Simulation summary

hexagonal diamond Si in P63/mmc by DFT-r2SCAN -> volume 20 Å³/atom; vs lab value: Si (Fd-3m): volume 20.02 Å³/atom (diffraction)
Ca3YPd4 in Pm, No. 6 by DFT-r2SCAN -> volume 23 Å³/atom
perovskite bismuth indate in Pna21, No. 33 by DFT-r2SCAN -> volume 14 Å³/atom; vs lab value: volume 13.99 Å³/atom (diffraction)
Zn2Ge2As3P in C2, No. 5 by DFT-r2SCAN -> volume 22 Å³/atom
Zr4Co2In5 in P2/m, No. 10 by DFT-PBEsol -> volume 20 Å³/atom
Zr3Al3N in Fd-3m by DFT-r2SCAN -> volume 16 Å³/atom
TlGaSi2O6 in I41/a by DFT-r2SCAN -> volume 15 Å³/atom
Mg2PbBi2 in P-3m1, No. 164 by optB86b-vdW -> volume 31 Å³/atom
TiSnSb in Fddd, No. 70 by DFT-PBEsol -> volume 21 Å³/atom; vs lab value: volume 21.56 Å³/atom (diffraction)
pentabismuth heptaoxide nitrate in P21/c, No. 14 by DFT-r2SCAN -> volume 17 Å³/atom; vs lab value: volume 16.52 Å³/atom (210 K, diffraction)
langasite-type strontium niobium gallium silicate by DFT-HSE06 -> volume 13 Å³/atom
Pr4IrAl in F-43m, No. 216 by DFT-r2SCAN -> volume 29 Å³/atom
Dy6Ni2Ge in Immm, No. 71, no spin by DFT-r2SCAN -> volume 24 Å³/atom
Cu2InSn2 in P4/nmm, No. 129 by DFT-r2SCAN -> volume 21 Å³/atom
orthorhombic perovskite CaCrO3 by DFT-PBEsol -> volume 10 Å³/atom
K2Sn3O7 in Pnma, No. 62 by DFT-r2SCAN -> volume 14 Å³/atom